First-principles data

sX-LDA run on SrTe (P6_3/mmc) finished: computed band gap = 2.2 eV [lab value: SrTe (Fm-3m): smallest direct gap = 3.6 eV (optical spectroscopy)]
DFT-HSE06 run on Ag5Al7 (Pm), Pt_Ag defect (site 4 of 5), sublattice concentration 1/10 (remark: doubtful: it includes the strain energy of another functional's geometry) finished: substitution energy E_sub = -2.3 eV
DFT-HSE06 run on ε-Ti2N, (110) slab, film thickness 13.9 Å finished: mean density of states in a window of roughly ±0.2 eV centred on E_F = 0.411 states/eV per atom
DFT-HSE06 run on Sc2AsSb (R-3m), (11-20) slab, film thickness 3.9 Å finished: conduction band minimum below the vacuum level = 3.8 eV
DFT-r2SCAN run on moganite (SiO2) (C2/c), Br substituting for O (site 1 of 3), 1 in 24 finished: computed widest gap in the density of states around E_F = 2.883 eV, computed energy of the lowest unoccupied state relative to the highest occupied state = 2.179 eV [lab value: undoped SiO2 (phase not stated): band gap = 9.0 eV (300 K)]
MACE-MPA-0 (machine-learned potential) run on SnC7 (P-43m) finished: G_VRH = 122.2 GPa, Hill Young's modulus E_H = 308.3 GPa, ω_max(Γ) of the simulation cell = 1023 cm⁻¹, mixing energy relative to Sn and C in the Fd-3m structure = 1311 meV atom⁻¹, Hill-averaged Poisson ratio = 0.261, empirically predicted hardness H_V = 18.46 GPa
HSE06+D3(BJ) run on W3S4Te2 (Cm), Bi_Te defect (site 1 of 2), sublattice concentration 1/6 (remark: doubtful: the cell isn't fully relaxed) finished: computed widest gap in the density of states around E_F = 0.672 eV, computed energy of the lowest unoccupied state relative to the highest occupied state = 0.304 eV, total magnetic moment per cell = 1 Bohr magnetons, largest single-site spin moment (m_max) = 0.210 Bohr magnetons
DFT-PBEsol run on Ba2AgB2O6 (C2/m), Si_B defect, sublattice concentration 1/6 finished: substitution energy E_sub = 0.0 eV
DFT-r2SCAN run on Ag2SiTe3 (Cc), (010) surface, 19.9 Å film finished: conduction band minimum below the vacuum level = 4.4 eV
DFT-PBEsol run on ScTi4Rh5 (P4/mmm) finished: C33 = 254.7 GPa, C44 = 60.23 GPa, Hill-averaged Poisson ratio = 0.367, v_L (polycrystal) = 5.615 km/s, S-wave velocity of the polycrystalline material = 2.571 km/s, Debye temperature from elastic constants = 351.2 K
PBE0 run on CsMg4As3 (P4/mmm), S_As defect (8-fold site), sublattice concentration 1/12 (remark: doubtful) finished: total magnetic moment per cell = 0.000 Bohr magnetons, largest single-site spin moment (m_max) = 0.000 Bohr magnetons
BEEF-vdW run on PtNi3Al4 (I4/mmm), (100) slab, film thickness 6.2 Å (remark: doubtful: it includes the strain energy of another functional's geometry) finished: E_surf = 1.5 J/m2